DFT results

- Cs2AgSr2I5 in P4/mmm, no. 123: rev-vdW-DF2 (remark: the crystal is unstable) energy to give off solid I 0.65 eV per I atom
- rubidium cadmium bromide in Pnma, no. 62: an optimally tuned hybrid (PBE-based) tuned share of exact exchange at short range 49.0 %, spread of the Wannier function that it's tuned on 1.88 Å²
- Ag2S in P212121: r2SCANh volume 18 Å³ per atom [experimental value: Ag2S (P21/c): volume = 18.95 Å³/atom (diffraction)]
- Mn4FeCo7Si4 in Amm2, no. 38: r2SCAN volume 11 Å³ per atom